Computed values

In experiments on SrTiO3 (Pm-3m), the shear modulus is 117 GPa (perovskite, isotropic aggregate), the Young's modulus is 285 GPa, the C11 is 311.6 GPa (cubic perovskite, single crystal, 295 K, resonant ultrasound spectroscopy), the C12 is 105 GPa (cubic) and the C44 is 121.5 GPa (cubic, single crystal, 298 K). DFT-PBEsol predicts that cubic SrTiO3 has a Hill shear modulus of 118.5 GPa, a VRH Young's modulus of 292.6 GPa, an elastic tensor component C11 of 346.1 GPa, an elastic tensor component C12 of 102.6 GPa and an elastic tensor component C44 of 116.3 GPa.

HSE06@PBE predicts that ordered CdS0.5Se0.5 (Cm) has a theoretical energy gap of 1.64 eV.

DFT-PBEsol gives MnNiTe2 (R-3m) an average volume per atom of 19.7 A^3/atom.

GFN1-xTB (tight binding) predicts that ordered Ge0.2Si0.8C (Cm) (under 4 GPa) has an average volume per atom of 11.2 A^3/atom.

Experiment gives AlN (P63mc) at ambient pressure a volume of 10.43 Å³/atom (diffraction). MEAM (force field) gives AlN (Fm-3m) (under 3 GPa) an average volume per atom of 8.5 A^3/atom.

AM05 gives VMnZn6 (P4/mmm) (remark: doubtful) a D(E) averaged from about 0.2 eV below to about 0.2 eV above E_F of 0.415 states/eV per atom, a near-E_F spin polarization of -6.54 % and a largest single-site spin moment (m_max) of 2.507 μ_B.

PBE+U gives EuRhGa (Pnma) an average volume per atom of 21.1 A^3/atom.

HSE06@PBE gives a two-dimensional (2D) nanosheet of Bi5SbSeTe8 (-2% equibiaxial in-plane strain) a theoretical energy gap of 1.30 eV.

DFT (LDA) predicts that Na4Mn4PAs3 (Pmm2) ((100)-layered antiferromagnetic order) has a net magnetization of 0.00 Bohr magnetons per atom.

SevenNet-0 (machine-learned potential) predicts that ordered HgSe0.5Te0.5 (P3m1) (in the Cd2SeTe lattice) has a K_0 of 41 GPa.

PET-OMat-S (machine-learned potential) predicts that InGaNSb (R3m) has an average volume per atom of 22.4 A^3/atom.

MACE-MPA-0 (machine-learned potential) gives Mn2Fe5 (R-3m) ([0001] axis strained uniaxially by +1.5%) an average volume per atom of 11.1 A^3/atom.

GFN1-xTB (tight binding) predicts that ordered WS1.5Se0.5 (Cm) (-2% equibiaxial strain in (100)) has a strain energy of 10.34 meV per atom and a mean in-plane stress (negative in compression) of -4.974 GPa.

SevenNet-l3i5 (machine-learned potential) gives TiVSi4 (Amm2) (-1.2% biaxial strain in the (010) plane) an average volume per atom of 13.7 A^3/atom.

DFT-PBEsol gives CeLaSb2Te2 (P4mm) (-1% uniaxial strain along [100]) an average volume per atom of 28.9 A^3/atom.

optB86b-vdW gives FePtNi (P3m1) (+3% equibiaxial strain in (0001)) a D(E) averaged from about 0.2 eV below to about 0.2 eV above E_F of 1.005 states/eV per atom, an average electron speed at the Fermi level of 3.447 10⁵ m/s, a near-E_F spin polarization of -62.20 %, a largest single-site spin moment (m_max) of 2.846 μ_B, a strain energy of 27.16 meV per atom and a mean in-plane stress (negative in compression) of 10.35 GPa.

PET-OMat-S (machine-learned potential) gives ordered Ta0.5Nb0.5Ni3 (P4/mmm) a Hill shear modulus of 53.93 GPa, a VRH Young's modulus of 149.0 GPa, an elastic tensor component C11 of 266.9 GPa, an elastic tensor component C12 of 180.4 GPa, an elastic tensor component C13 of 180.4 GPa and an elastic tensor component C33 of 265.4 GPa.

DFT (LDA) gives YAlN2 (P-6m2) a Hill shear modulus of 56.12 GPa, a VRH Young's modulus of 150.9 GPa, an elastic tensor component C11 of 214.0 GPa, an elastic tensor component C12 of 181.1 GPa and an elastic tensor component C13 of 87.05 GPa.

DFT-PBE predicts that alpha-Cs3Sb2Cl9 (P321) has an effective mass of electrons of 1.06 m_0.

As measured, unstrained MnSe (P63mc) has a volume of 24.70 Å³/atom (diffraction). WC gives MnSe (I-4m2) (-1.2% equibiaxial strain in (110)) an average volume per atom of 22.8 A^3/atom.

PET-OMat-S+D3(BJ) (machine-learned potential) gives AlBNAs (P-6m2) a lowest optical phonon frequency at Γ (imaginary shown as negative) of -127.2 1/cm.

PBE+U predicts that Fe2VO5 (Cmcm) has a unit cell dimension a of 3.818 Å, a lattice constant b of 9.967 Å and a unit-cell edge length c of 9.822 Å.

PBEsol+D3(BJ) predicts that Al3B5N8 (Amm2) (at 4 GPa) (remark: doubtful) has a m_h* (harmonic average over directions) of 1.001 m_0.

PET-OMAD-S+D3(BJ) (machine-learned potential) predicts that BiPS4 (I-4) has an E_form of -0.35 eV atom⁻¹.

MACE-MPA-0 (machine-learned potential) gives InAlO3 (R3m) (remark: without LO-TO splitting) a highest optical phonon frequency at Γ of 674 1/cm.

DFT-r2SCAN predicts that Mg2CdSnO4 (Pm) (remark: doubtful: it includes the strain energy of another functional's geometry) has an E_form of -1.89 eV atom⁻¹.

DFT-PBE predicts that GaAlPSb (P3m1) has a Hill shear modulus of 33.27 GPa, a VRH Young's modulus of 83.19 GPa, an elastic tensor component C11 of 99.57 GPa, an elastic tensor component C12 of 35.74 GPa, an elastic tensor component C13 of 24.78 GPa and an elastic tensor component C33 of 130.8 GPa.

As measured, Sn3N4 (γ, spinel, Fd-3m) has a band gap of 1.6 eV (direct, approximate). DFT (LDA) predicts that Sn3N4 (I-43d) has a theoretical energy gap of 0.62 eV.

HSE06@PBE gives SnSi2O6 (C2) (-0.75% equibiaxial strain in (001)) a theoretical energy gap of 5.22 eV.

As measured, TiO2 (anatase, I41/amd) has an electron mass of 1 m_e (approximate). DFT-PBEsol gives TiO2 (P6222) an effective mass of electrons of 1.16 m_0.

DFT-PBE gives Ni2In-type MnNiGe (-2% equibiaxial strain in (0001)) a net magnetization of 0.91 Bohr magnetons per atom.

WC gives ordered Ga0.5Al0.5As (Cm) a theoretical energy gap of 1.00 eV.